Computed values

perovskite KTaO3 was studied in BEEF-vdW, where its lattice constant a equals 4.034 Å. Measurements on KTaO3 (Pm-3m) find a = 3.989 Å (single crystal). FeSi-type ReSi was studied in revPBE, where its lattice constant a equals 4.811 Å. In experiments on it, a = 4.774 Å.